TiMoN$_{2}$ (P6$_{3}$/mmc), +0.75% shear, axes [1$\bar{1}$00] and [0001] by LAK => theoretical E$_{gap}$ 0.0 eV
Cd$_{2}$Zn$_{2}$Se$_{3}$Te (C2) by HSE06 hybrid DFT => theoretical E$_{gap}$ 1.7 eV
CoNiAl (P3m1) by MS-B86bl => theoretical E$_{gap}$ 0.0 eV
Be$_{2}$Ge$_{2}$P$_{3}$Bi (C2) by r2SCAN meta-GGA => theoretical E$_{gap}$ 0.4 eV
RuNi3Pt2 (P3m1), on the lattice of RuNi3Cu2 by DFT (PBEsol) => theoretical E$_{gap}$ 0.0 eV
AgZnAlSe$_{3}$ (Cm), Cm ordered phase, 57% dissimilar pairs by GAM => theoretical E$_{gap}$ 0.8 eV
Mg4Hg2S5Se (P3m1) by r2SCAN meta-GGA => theoretical E$_{gap}$ 0.7 eV
C$_{4}$H$_{9}$N (P2$_{1}$/c), +4.5% shear, axes [100] and [010] by HSE06+D3 (remark: doubtful: the cell may not be fully relaxed) => theoretical E$_{gap}$ 5.6 eV
CuAu-ordered CuInS2 (P-4m2), +1% uniaxial strain along [110], other dimensions held by HSE06 hybrid DFT => theoretical E$_{gap}$ 1.2 eV; vs lab value: unstrained CuInS2 (chalcopyrite, I-42d): band gap 1.5 eV (298 K)
Ag3PS4 (Pmn21), -2.4% uniaxial strain along [010] by HSE06 hybrid DFT => theoretical E$_{gap}$ 2.2 eV; vs lab value: unstrained Ag3PS4 (Pmn21): band gap 2.43 eV (powder, diffuse reflectance)
Ni$_{2}$AuSn (F$\bar{4}$3m) by LDA (VWN) => theoretical E$_{gap}$ 0.0 eV
Zr2SeS (C2/c) by DFT (PBEsol) => theoretical E$_{gap}$ 0.0 eV
Li$_{3}$NbS$_{2}$Se$_{2}$ (Cmm2) by HSE06 hybrid DFT => theoretical E$_{gap}$ 3.4 eV
NpF$_{3}$ (P6$_{3}$/mmc) by PBEsol+SOC => theoretical E$_{gap}$ 0.3 eV
GeI$_{3}$ (R$\bar{3}$), keeping the SiI$_{3}$ lattice by HSE06+D3 => theoretical E$_{gap}$ 2.9 eV
ordered PbI$_{1.5}$Br$_{0.5}$ (P$\bar{3}$m1), keeping the Ba$_{2}$I$_{3}$Br lattice by r2SCAN-L => theoretical E$_{gap}$ 1.4 eV
WMg6 (Fm-3m) by HSE06 hybrid DFT => theoretical E$_{gap}$ 0.0 eV
BaAu$_{3}$Cu$_{2}$ (P6/mmm), keeping the BaPt$_{3}$Cu$_{2}$ lattice by TM => theoretical E$_{gap}$ 0.0 eV
SrSO (Imm2), keeping the CaSO lattice by evGW0@r2SCAN => theoretical E$_{gap}$ 3.6 eV
Ti (Pm$\bar{3}$n) by HSE06 hybrid DFT => theoretical E$_{gap}$ 0.0 eV; vs lab value: Ti (P63/mmc): band gap 0 eV (a metal, no gap)
Ca3PdGa3Ge2 (P-62m), +1% biaxial strain in the (0001) plane by vdW-DF-cx => theoretical E$_{gap}$ 0.0 eV
Fe2Pd3Ni3 (Pm), -0.75% biaxial strain in the (001) plane by LAK => theoretical E$_{gap}$ 0.0 eV
C$_{7}$H$_{4}$NiO$_{2}$S$_{7}$ (C2/c), 2 GPa by rVV10 => theoretical E$_{gap}$ 0.5 eV
CdCu$_{2}$GeSeS$_{3}$ (P1, no. 1) by DFT (PBEsol) => theoretical E$_{gap}$ 0.3 eV